We ran DFT (r2SCAN) on the (110) face of TaMo8 (space group I4/mmm) (6.7 Å slab) and found that its average nearest-neighbour interatomic distance is 2.687 Å, its vertical distance between the film's topmost and bottommost nuclei is 4.386 Å and its shortest nearest-neighbor distance is 2.678 Å.

We ran hybrid DFT (HSE06) on the (110) face of Fe3Pt2Ni (space group P4/mmm) (11.2 Å slab) and found that its calculated energy gap is 0.00 eV.

When the (100) face of CoPt2Cu (space group I4/mmm) (3.8 Å slab) is calculated with v2-sregTM, the D(E) averaged from about 0.2 eV below to about 0.2 eV above EF is 0.977 states/eV per atom, the electron spin polarization in an energy window around EF is -56.56 % and the largest local magnetic moment (spin contribution) is 2.166 Bohr magnetons.

We ran PET-OMat-S (machine-learned potential) on Ga substituting for Cd in Cs2CdI4 (space group P21/m) (1 in 4) and found that its energy of substitution is 0.99 eV.

We ran DFT (PBEsol) on Ir substituting for Ni (site 2 of 7) in PdNi7Ge4 (space group Pm) (1 in 14) and found that its D(E) averaged from about 0.4 eV below to about 0.4 eV above EF is 0.457 states/eV per atom.

We ran DFT (r2SCAN) on Sc6GeS5 (space group C2/m) and found that its formation enthalpy is -1.97 eV/atom.

When CuAlSe2 (I-42d) is measured, the band gap is 2.65 eV. We ran TM on chalcopyrite CuAlSe2 and found that its calculated largest Eg near the Fermi energy is 1.246 eV and its calculated HOMO-LUMO gap is 1.246 eV.

When Li substituting for Zn in La3Zn2Ga (space group P4/mmm) (1 in 8) is calculated with DFT (r2SCAN) (remark: doubtful), the energy of substitution is 0.62 eV.

We ran DFT (PBEsol) on Ti2IrSi2 (space group C2/m) (remark: without LO-TO splitting) and found that its ω_max(Γ) is 511 cm^-1.

When a neutral vacant sulfur site (site 1 of 3) in Ge7S3Se4 (space group Cm) (42-atom cell, chemical potentials of the pure elements) is calculated with DFT (r2SCAN) (remark: doubtful: it includes the strain energy of another functional's geometry), the formation energy E_f is 2.12 eV.

When the (010) surface of Pt5NiGeSi2 (space group Amm2) (17.3 Å film) is calculated with DFT (r2SCAN), the surface energy γ is 1.57 J m-2.

When vanadium at the ruthenium position in marcasite-type RuN2 (1-in-8 replacement) is calculated with AM05 (remark: doubtful: it includes the strain energy of another functional's geometry), the energy of substitution is -1.38 eV.

We ran r2SCAN+SOC on Mg2Ag3In (space group Cmmm) and found that its D(E) averaged from about 0.4 eV below to about 0.4 eV above EF is 0.210 states/eV per atom.

When silver at the germanium position in eulytite-type Bi4Ge3O12 (1-in-6 replacement) is calculated with DFT (PBEsol), the energy of substitution is 7.21 eV.

In the lab, Ti3Sb (phase not stated) shows a band gap of 0 eV (a metal, no gap). We ran HSE03 on Ti3Sb (space group I4/mcm) and found that its calculated energy gap is 0.00 eV.

When Sc3HfAl8 (space group R3m) is calculated with WC, the D(E) averaged from about 0.4 eV below to about 0.4 eV above EF is 0.503 states/eV per atom.

When aluminum at the germanium position (site 4 of 5) in Ge15Si (space group Fmm2) (1-in-30 replacement) is calculated with DFT (PBEsol), the energy of substitution is 0.35 eV.

When the (110) face of Ti4RuAg (space group P4/mmm) (4.2 Å slab) is calculated with r2SCAN+D3(BJ)-ATM, the surface energy γ is 2.29 J m-2.

When bismuth at the arsenic position (site 6 of 7) in Ga5Al3PAs7 (space group P1) (1-in-14 replacement) is calculated with DFT (r2SCAN), the energy of substitution is 1.68 eV.

We ran vdW-DF-C09 on a neutral vacant tin site in La2Y2Sn2O (space group I4/mmm) (35 atoms per supercell) and found that its D(E) averaged from about 0.4 eV below to about 0.4 eV above EF is 0.861 states/eV per atom.

We ran DFT (r2SCAN) on Pb substituting for In (6-fold site) in In3Bi3S8 (space group R-3m) (1 in 6) and found that its a-axis length is 8.158 Å, its c-axis length is 19.83 Å, its mean dopant-site bond length (CN = 6) is 2.956 Å and its volumetric strain based on volume per atom is 1.372 %.

We ran hybrid DFT (HSE06) on a neutral vacant silicon site in CaFe2SiP (space group I4mm) (25 atoms per supercell) (remark: doubtful: the cells may be in different spin or electronic states, so their differences needn't come from the stated change) and found that its D(E) averaged from about 0.4 eV below to about 0.4 eV above EF is 0.218 states/eV per atom and its total spin moment per cell is 25.3 Bohr magnetons.

We ran DFT (PBEsol) on the (100) surface of HgZn2Te3 (space group I-4m2) (4.4 Å film) and found that its CBM depth below vacuum is 3.44 eV.

When Mn3FeCoPd2Ni (space group C2/m) is calculated with BEEF-vdW (remark: doubtful: it includes the strain energy of another functional's geometry), the formation energy referenced to the I4/mmm phases of Fe4CoPd2Ni and Mn4CoPd2Ni is 29.50 meV atom⁻¹.